BrH₂I₃Tl₂ (Fmm2) | DFT (LDA) | atomic volume: 28.5 Å³ per atom
La2Co2AlSi (P4mm) | DFT (r2SCAN) | atomic volume: 20.7 Å³ per atom
indium gallium aluminum phosphide (In₂GaAl₃P₆) (P3m1) | DFT (r2SCAN) | atomic volume: 22.2 Å³ per atom
B₂NP (P-4m2), ε_biax = -3% in the (110) plane | DFT-PBEsol | atomic volume: 8.1 Å³ per atom
CdS₃Te₂Zn₄ (R3m), 1 GPa | DFT (r2SCAN) | atomic volume: 23.8 Å³ per atom
BSc₃Sn (Pm-3m) | DFT (r2SCAN) | atomic volume: 20.2 Å³ per atom [experimental value: volume = 19.10 Å³/atom (diffraction)]
YSeI (Pmmn), -1% biaxial strain in the (001) plane | r²SCAN+D3(BJ) | atomic volume: 35.2 Å³ per atom
cesium lead fluoride (CsPb₂F₅) (I4/mmm), under uniaxial strain of +0.8% in the [100] direction | r²SCAN+rVV10+SOC | atomic volume: 18.6 Å³ per atom
chalcopyrite silver gallium diselenide | hybrid DFT (HSE06) | atomic volume: 25.1 Å³ per atom [experimental value: volume = 24.26 Å³/atom (diffraction)]
TaAg intermetallic (C2/m) | DFT (r2SCAN) | atomic volume: 17.3 Å³ per atom
thallium gallium aluminum arsenide (TlGaAl₃As₅) (Imm2) | r²SCAN+rVV10 | atomic volume: 24.0 Å³ per atom
NbVPt₂ intermetallic (P4/mmm) | DFT (LDA) | atomic volume: 14.6 Å³ per atom